Task: estimate the r2SCAN+rVV10 result for Cs<sub>2</sub>NiCl<sub>5</sub>(100) surface in I4mm, #107 (7.2 Å film).
Answer: largest on-site spin moment 0.851 μB

Q: What does r2SCAN meta-GGA give for Na<sub>3</sub>CoO<sub>2</sub>(100) surface in P4<sub>2</sub>/mnm, #136 (9.3 Å film)?
A: The largest on-site spin moment is 1.741 μB.

Experiment gives GeSe2 (P21/c) a band gap of 2.74 eV (at an unstated temperature).
Task: estimate the HSE06 hybrid DFT result for GeSe<sub>2</sub> in Fdd2, #43.
Answer: calculated largest energy gap near the Fermi level 2.563 eV and calculated energy gap between occupied and unoccupied states 2.563 eV

Task: estimate the HSE03 result for boron-site aluminum in a sheet of BSe (1 in 32).
Answer: calculated largest energy gap near the Fermi level 3.195 eV and calculated energy gap between occupied and unoccupied states 3.195 eV

Q: What does HSE06 hybrid DFT give for orthorhombic BiFeO<sub>3</sub>(001) surface (8.1 Å film) (remark: not the ground state)?
A: The largest on-site spin moment is 3.922 μB.

Task: estimate the DFT (PBEsol) result for the (100) surface of Au5Ag2Cu in I4/mmm (6.0 Å film).
Answer: vacuum work function 4.93 eV

Task: estimate the MACE-MPA-0 (machine-learned potential) result for germanium-site lead in La<sub>10</sub>Ge<sub>3</sub>As<sub>3</sub> in P-62m, #189 (1 in 6).
Answer: substitutional energy 0.59 eV

Q: What does DFT-LDA give for BaTa<sub>2</sub>O<sub>6</sub>(110) surface in C2/m, #12 (14.3 Å film)?
A: The CBM depth below vacuum is 2.59 eV.